1. Ti2Ir2Co2ZnGa in P-4m2, Hf(Ti) (site 2 of 2), 1 in 8: PBEsol lattice constant a 4.230 Å, lattice constant c 5.917 Å, mean distance from the doped site to its 8 nearest neighbours 2.631 Å, change in volume per atom 1.280 %
2. GdCu4Ga in F-43m: PBEsol lattice constant a 7.035 Å, density 9.181 g/cm³, mean distance to the nearest neighbour 2.619 Å, mean distance from Gd to its 16 nearest neighbours 2.950 Å
3. TaAsSe in Immm: r2SCAN lattice constant a 3.592 Å, lattice constant b 5.181 Å, lattice constant c 12.22 Å, density 9.783 g/cm³, mean distance to the nearest neighbour 2.647 Å, mean distance from Ta to its 9 nearest neighbours 2.746 Å
4. Ti2Pt3Cu3 in R32: r2SCAN lattice constant a 7.035 Å, lattice constant c 8.005 Å
5. In2GaAs2Sb in Pmm2, P substituting for As (site 3 of 4), 1 in 8: r2SCAN lattice constant a 4.297 Å, lattice constant b 4.313 Å, lattice constant c 18.37 Å, mean distance from the doped site to its 4 nearest neighbours 2.579 Å, change in volume per atom -0.858 %
6. Sn3Bi12S20Cl in P31m: r2SCAN+rVV10 lattice constant a 7.036 Å, lattice constant c 21.88 Å
7. EuMoO4 in I41/a: PBEsol lattice constant a 5.291 Å, lattice constant c 11.51 Å, density 6.430 g/cm³, mean distance to the nearest neighbour 1.911 Å, shortest distance between two atoms 1.797 Å; vs measured: a = 5.391, c = 12.006 Å (single crystal, 296 K, single-crystal X-ray diffraction)
8. B1 lead monotelluride, Zn(Pb), 1 in 16: r2SCAN lattice constant a 6.549 Å, mean distance from the doped site to its 6 nearest neighbours 3.194 Å, change in volume per atom 0.598 %
9. tantalum(V) oxide (Ta2O5) in C2/m: HSE06 lattice constant a 8.612 Å, lattice constant b 6.676 Å, density 5.810 g/cm³, mean distance to the nearest neighbour 1.870 Å, β of the conventional cell 131.7 °, mean distance from Ta to its 5 nearest neighbours 1.924 Å; vs measured: Ta2O5 (rhombic): density 8.2 g/cm³
10. CuCd2GaSe4 in Fmm2: r2SCAN lattice constant a 8.261 Å, lattice constant b 8.265 Å, lattice constant c 11.83 Å, density 5.543 g/cm³, mean distance to the nearest neighbour 2.492 Å, mean distance from Cd to its 4 nearest neighbours 2.645 Å
11. B8 aluminum monophosphide: r2SCAN lattice constant a 3.594 Å, lattice constant c 5.698 Å, density 3.021 g/cm³, mean distance to the nearest neighbour 2.517 Å, shortest distance between two atoms 2.517 Å; vs measured: AlP (cubic, F-43m): density 2.4 g/cm³ (300 K)
12. thortveitite-type dicalcium diarsenate in C2/m, Ge(As), 1 in 6: HSE06 lattice constant a 6.994 Å, lattice constant b 9.478 Å, lattice constant c 4.934 Å, mean distance from the doped site to its 4 nearest neighbours 1.757 Å, change in volume per atom 0.611 %